First-principles data

eta carbide (Fe2C) (+3% biaxial strain in the (100) plane) was studied in WC, where its density of states within about 0.2 eV of the Fermi level equals 0.807 states/eV per atom, its spin polarisation near the Fermi level equals -55.17 % and its largest spin moment on one atom equals 1.668 μB.
Zr3Te2S (space group R32) (+1.6% biaxial strain in the (0001) plane) was studied in GGA-PBE, where its volume equals 22.5 Å³ per atom.
InSbO2Se2 (space group Cmmm) (on the lattice of InSbO2S2) was studied in GGA-PBE, where its mean distance to the nearest neighbour equals 2.248 Å and its mean distance from the Se site to its 2 nearest neighbours equals 2.550 Å.
A sheet of GaSe (+1.5% uniaxial strain along a shortest lattice vector, other dimensions held) was studied in r²SCAN, where its ionization potential equals 6.01 eV.
θ-alumina (space group C2/m) (-1.5% biaxial strain in the (001) plane) was studied in SevenNet-l3i5 (machine-learned potential), where its energy relative to the unstrained cell equals 5.186 meV/atom and its mean in-plane stress, positive in tension equals -5.685 GPa.
TiRuNi2Si8 (space group P2/m) (at 6 GPa) was studied in r²SCAN, where its longest distance from Ru to its first shell of neighbours equals 2.647 Å and its change in volume equals -3.528 %.
RbKRhF6 (space group F-43m) was studied in r²SCAN, where its density of states within about 0.2 eV of the Fermi level equals 0.805 states/eV per atom, its spin polarisation near the Fermi level equals -100 % and its largest spin moment on one atom equals 0.704 μB.
Au2BiAlO4 (space group P-3m1) was studied in GGA-PBEsol, where its energy of formation equals -1.14 eV per atom.
In3Ga2AlP6 (space group Cm) (-1% uniaxial strain along [100]) was studied in r²SCAN, where its lattice constant a equals 13.23 Å, its lattice constant b equals 4.021 Å, its lattice constant c equals 11.38 Å, its density equals 4.223 g/cm³, its mean distance to the nearest neighbour equals 2.402 Å and its shortest distance from Ga to its first shell of neighbours equals 2.343 Å.
W6CdSiSe6 (space group P-6) was studied in r²SCAN, where its density of states within about 0.4 eV of the Fermi level equals 0.313 states/eV per atom.
Within CHGNet 0.3.0 (machine-learned potential), an isolated sheet of carbon (C) (-0.5% biaxial strain in its plane) is found to have an energy relative to the unstrained cell of 1.561 meV/atom and a mean in-plane stress, positive in tension of -1.997 N/m.
zinc-blende indium phosphide was studied in GW (G0W0 from PBE), where its calculated smallest direct gap equals 1.281 eV. As measured, it has a band gap of 1.35 eV (sphalerite, at Γ).
Within GGA-PBEsol, copper diphosphide (CuP2) (space group P21/c) (+2.4% uniaxial strain along [010]) is found to have a lowest optical phonon at the zone centre (negative if imaginary) of 92.36 cm⁻¹.
Zr2CrB2 (space group P4/mbm) (no spin) was studied in GGA-PBEsol, where its density of states within about 0.2 eV of the Fermi level equals 0.711 states/eV per atom.
Within PET-MAD-S 1.6+D3(BJ) (machine-learned potential), BiSbSe3 (space group Cm) is found to have a shear modulus (Hill average) of 20.27 GPa, a Young's modulus (Hill average) of 51.17 GPa and a Poisson's ratio (Hill average) of 0.262.
ilmenite-type LiNbO3 (space group R-3) (+2.4% biaxial strain in the (0001) plane) was studied in PET-OMat-S (machine-learned potential), where its volume equals 12.1 Å³ per atom. Measurements on unstrained LiNbO3 (R-3) find a volume of 11.26 Å³/atom (diffraction).
Within vdW-DF-cx, ScB3N4 (space group Pmm2) is found to have a calculated band gap of 0.00 eV.
Within PET-OMat-S (machine-learned potential), Cr3Si-type V3As (+0.5% biaxial strain in the (110) plane) is found to have a volume of 13.3 Å³ per atom.
ZrSi2CGe2 (space group Imm2) was studied in SevenNet-l3i5 (machine-learned potential), where its energy of formation equals -0.02 eV per atom.
Within rev-vdW-DF2, CdSn2CuO4 (space group P4mm) is found to have a lattice constant a of 3.895 Å, a lattice constant c of 8.612 Å, a density of 6.067 g/cm³, a mean distance to the nearest neighbour of 2.139 Å, a shortest distance from O to its first shell of neighbours of 1.965 Å and a longest distance from O to its first shell of neighbours of 2.314 Å.
Within GGA-PBEsol, W3Ni2Al4 (space group C222) (at 5 GPa) is found to have a longest distance from W to its first shell of neighbours of 3.091 Å and a change in volume of -2.461 %.
Nb2SSe3 (space group P-6m2) was studied in GFN1-xTB (tight binding), where its lowest optical phonon at the zone centre (negative if imaginary) equals -39.67 cm⁻¹.
Within HSE06@PBE, CuPt-ordered Ga0.5Al0.5As (+1.2% biaxial strain in the (0001) plane) is found to have a calculated band gap of 1.10 eV.
ScCu2GaO4 (space group C2/m) was studied in PBEsol+U, where its calculated band gap equals 1.55 eV.
Within PET-OMat-S (machine-learned potential), Li12TeMoN8 (space group P-4m2) is found to have an elastic constant C44 of 65.44 GPa, a Poisson's ratio (Hill average) of 0.161, a longitudinal speed of sound in a polycrystal of 7.374 km/s, a transverse speed of sound in a polycrystal of 4.687 km/s and an elastic Debye temperature of 708.7 K.
ZrWAlC (space group P-6m2) was studied in GGA-PBEsol, where its volume equals 14.8 Å³ per atom.
Within revPBE, chalcopyrite zinc tin arsenide (space group I-42d) (at 1.5 GPa) (remark: without LO-TO splitting) is found to have a top optical phonon of 245 cm⁻¹.
Fe2Co2PdNi (space group Cm) was studied in DFT-LDA, where its calculated band gap equals 0.00 eV.
H4Pb2CuO4Cl2 (space group P4mm) (+1% biaxial strain in the (001) plane) was studied in GGA-PBEsol, where its volume equals 14.4 Å³ per atom. Experiment gives unstrained H4Pb2CuO4Cl2 (P4mm) a volume of 14.63 Å³/atom (diffraction).
TiNbCl6 (space group Fm-3m) (at 4 GPa) was studied in GGA-PBEsol, where its lattice constant a equals 9.336 Å, its density equals 2.885 g/cm³, its mean distance to the nearest neighbour equals 2.320 Å, its shortest distance from Cl to its first shell of neighbours equals 2.315 Å, its longest distance from Cl to its first shell of neighbours equals 2.353 Å and its change in volume equals -5.744 %.
TiV2NbSi4 (space group Pmm2) was studied in GGA-PBEsol, where its energy of formation equals -0.44 eV per atom.
Within GGA-PBEsol, GeSi7 (space group R3) is found to have a calculated band gap of 0.00 eV.